Comparing methods with experiment: resistivity at 300 K

bcc Fe (Im-3m): calculated: phonons alone in PBEsol, with the spins held in order, at 300 K 5.92 μΩ cm; DFT (PBEsol) 5.9 μΩ cm | expt.: 10 μΩ cm (α, bcc, 293 K)
cubic Fe3O4: calculated: phonons alone in PBEsol, with the spins held in order, at 300 K 294 μΩ cm | expt.: 4000 μΩ cm (298 K, conductivity, above Verwey transition); 5200 μΩ cm (magnetite, 298 K)
D011 NiAl3: calculated: DFT (r2SCAN) 14 μΩ cm | expt.: 28.8 μΩ cm (298 K, printed as conductivity)
LuSi (Cmcm): calculated: DFT (PBEsol) 18.57 μΩ cm; DFT (r2SCAN) 19.04 μΩ cm | expt.: 77 μΩ cm (298 K)
low-temperature phase MnBi (P63/mmc): calculated: DFT (PBEsol) 15 μΩ cm | expt.: 55 μΩ cm (low-temperature phase, NiAs type, single crystal, 298 K)
Heusler Co2MnGa (Fm-3m): calculated: DFT (PBEsol) 28 μΩ cm; phonons alone in PBEsol, with the spins held in order, at 300 K 28.22 μΩ cm | expt.: 130 μΩ cm (L2_1 full Heusler, single crystal, 290 K, electrical transport)
PrRh2Si2 (I4/mmm): calculated: DFT (r2SCAN) 24.1 μΩ cm | expt.: 85 μΩ cm (ThCr2Si2-type body-centred tetragonal, single crystal, in the basal plane, 300 K, ac four-probe)
tetragonal MoB: calculated: DFT (PBEsol) 13.16 μΩ cm; DFT (r2SCAN) 13.34 μΩ cm | expt.: 45 μΩ cm (α, 298 K)
KCu4S3 (P4/mmm): calculated: DFT (PBEsol) 64.39 μΩ cm; DFT (r2SCAN) 82.17 μΩ cm | expt.: 250 μΩ cm (298 K); 244 μΩ cm (polycrystal, 298 K, conductivity, pressed pellet)
full-Heusler YPd2Sn: calculated: DFT (r2SCAN) 100.8 μΩ cm; PBEsol + SOC 94 μΩ cm | expt.: 70.45 μΩ cm (polycrystal, 300 K, ac van der Pauw four-probe)
fcc Ag: calculated: DFT (PBEsol) 1.639 μΩ cm; DFT (r2SCAN) 1.776 μΩ cm | expt.: 1.6 μΩ cm (300 K)
fcc Pd: calculated: DFT (r2SCAN) 9.643 μΩ cm; DFT (PBEsol) 8.185 μΩ cm | expt.: 10.8 μΩ cm (bulk value); 10.5 μΩ cm (electrical conductivity)